Q: What does PBE+D3(BJ) give for orthorhombic Sr₂Si?
A: The formation energy is -0.52 eV per atom.
In experiments on Sr2Si (Pnma), the formation enthalpy is -119.1 kJ/mol (powder, 298 K, Knudsen effusion mass spectrometry and weight loss).

Q: What does r²SCAN+D3(BJ)-ATM give for ThSiO4 (I41/amd)?
A: The formation energy is -3.65 eV per atom.
Experiment gives it a formation enthalpy of -2117.5 kJ/mol (thorite, 298.15 K).

Task: estimate the SCAN result for Sb₃As₄P (R3m, no. 160) (remark: doubtful: it includes the strain energy of another functional's geometry).
Answer: formation energy 0.06 eV per atom

Task: estimate the LDA result for Ni₂AgIn (P6̄m2, no. 187) (remark: doubtful: it includes the strain energy of another functional's geometry).
Answer: formation energy 0.07 eV per atom